AuNb$_{3}$ in Pm-3n, biaxially strained by +1.5% in the (111) plane
functional: PBEsol
electronic DOS in a window of about ±0.2 eV centered on the Fermi energy: 1.419 states/eV per atom
E$_{strain}$: 4.210 meV atom⁻¹
average in-plane stress (tensile positive): 3.050 GPa

HgCdO$_{2}$ in P4/nmm
functional: SOGGA
mean atomic volume: 14 Å³/atom
experimental value: HgCdO2 (C2/m): volume 15.04 Å³/atom (diffraction)

Sn$_{2}$TeSe$_{6}$ in P-31m, at the lattice parameters of Sn$_{2}$TeS$_{6}$
functional: rev-vdW-DF2
elastic stiffness coefficient c$_{33}$: 66.96 GPa
elastic stiffness coefficient c$_{44}$: 19.76 GPa
Poisson's ratio (Voigt–Reuss–Hill average): 0.329

orthorhombic Cu$_{2}$BaSe$_{2}$, biaxially strained by -1.2% in the (001) plane
functional: evGW0@r2SCAN
calculated bandgap energy: 1.2 eV
experimental value: unstrained Cu2BaSe2 (Pnma): band gap 1.63 eV (diffuse reflectance)